Computed values

## CsScSe2 [#15]
SOGGA results
average volume per atom: 36.9 A^3/atom

## In3GaP2As2 [#38]
DFT-HSE06 results
computed electronic band gap: 0.80 eV

## Ir8Te5S7 [#1], (001) plane strained biaxially by +1.2%
DFT-r2SCAN results
d_max from Te to its first coordination shell: 2.645 Å
(001) out-of-plane strain: -0.707 %

## ZrTaMo4 [#65]
DFT-PBEsol results
average volume per atom: 16.5 A^3/atom

## RhNiCu2Al4 [#38]
SevenNet-l3i5 (machine-learned potential) results
remark: doubtful: it relaxed to a cell whose proportions differ from the given one's by over 8%
average volume per atom: 13.3 A^3/atom

## LaCuTa2O7Cl [#123]
MS0 results
remark: doubtful: it includes the strain energy of another functional's geometry
ΔEf: -2.65 eV/atom

## Cr2Co3Sn2 [#160], (0001) plane strained biaxially by +1%
DFT-PBEsol results
average volume per atom: 14.1 A^3/atom

## TiMo3V2N6 [P3m1]
PET-OMat-S (machine-learned potential) results
single-crystal elastic constant C44: 246.5 GPa
Poisson's ratio from the Hill-averaged bulk and shear moduli: 0.231
polycrystalline longitudinal elastic wave velocity vl: 8.914 km/s
shear sound speed (polycrystalline): 5.271 km/s
Debye temperature from elastic constants: 818.7 K

## C2H5F6N2Bi [#14], at the lattice parameters of C2H5F6N2Sb
HSE06+D3 results
computed smallest valence-to-conduction band gap at the same k-point: 4.663 eV

## WMoSSe3 [#11], under an applied pressure of 1 GPa
rev-vdW-DF2 results
directionally averaged hole effective mass (harmonic mean): 0.891 m_e

## scheelite-type strontium molybdate [#88], under an applied pressure of 8 GPa
DFT-PBEsol results
electron band mass: 2.59 m_e

## Mg4Nb2S9 [#176]
DFT-PBEsol results
average volume per atom: 20.2 A^3/atom

## Co2AgCu [#166], ↑↓↑↓ spin order
WC results
magnetic moment: 0.00 μ_B/atom

## TaNbRu2Cu4 [#25], -1% uniaxial deformation along [001]
DFT-r2SCAN results
average volume per atom: 13.6 A^3/atom

## Si (silicon) [#139]
HSE12s results
remark: doubtful
avg. Fermi velocity vF: 19.52 10⁵ m/s

## NpAl3 [#221], +3% uniaxial deformation along [110]
DFT-HSE06 results
remark: not the ground state
DOS near EF (about ±0.2 eV): 0.358 states/eV per atom
spin polarisation near the Fermi level: -13.86 %
largest atomic spin magnetic moment: 3.625 μ_B
strain energy: -112.3 meV/atom
axial stress under uniaxial loading (tensile positive): 1.740 GPa
lab value: unstrained NpAl3 (AuCu3 type, Pm-3m): ordered moment 1.2 μB (for Np, neutron diffraction or Mössbauer)

## Pd6BiAs [#166], +0.75% uniaxial deformation along [0001]
DFT-r2SCAN results
lattice parameter along the a axis: 4.533 Å
lattice parameter c: 22.19 Å
D_calc: 11.64 g/cm^3
avg. NN distance rNN: 2.637 Å
shortest As nearest-neighbour distance: 2.488 Å
d_max from As to its first coordination shell: 2.714 Å

## LaMgHfAs3 [#11]
DFT-PBEsol results
D_calc: 6.969 g/cm^3
avg. NN distance rNN: 2.661 Å
lattice parameter along the a axis: 7.601 Å
cell parameter along the b axis: 4.073 Å
lattice parameter c: 9.135 Å
conventional unit-cell parameter β: 107.4 deg

## SnZnSSe [P3m1], +2% biaxial strain in the (0001) plane
r2SCAN+rVV10 results
average volume per atom: 26.2 A^3/atom

## Ti2VSn [#131]
DFT-r2SCAN results
computed electronic band gap: 0.00 eV

## BaCu2O2 [#141]
rigid-ion Morse (force field) results
remark: doubtful: it relaxed to a cell whose proportions differ from the given one's by over 8%
average volume per atom: 16.1 A^3/atom
lab value: volume 16.48 Å³/atom (diffraction)

## WS2 (tungsten disulfide) [#187], under an applied pressure of 1.5 GPa
HSE06+D3 results
average volume per atom: 18.7 A^3/atom
lab value: WS2 (R3m) at ambient pressure: volume 17.74 Å³/atom (diffraction)

## HfSeBr2 [#160]
DFT-HSE06 results
computed electronic band gap: 2.98 eV

## ZnSe (zinc selenide) [#160]
DFT-PBEsol results
bulk modulus B: 65 GPa
lab value: ZnSe (zincblende, F-43m): bulk modulus 62.4 GPa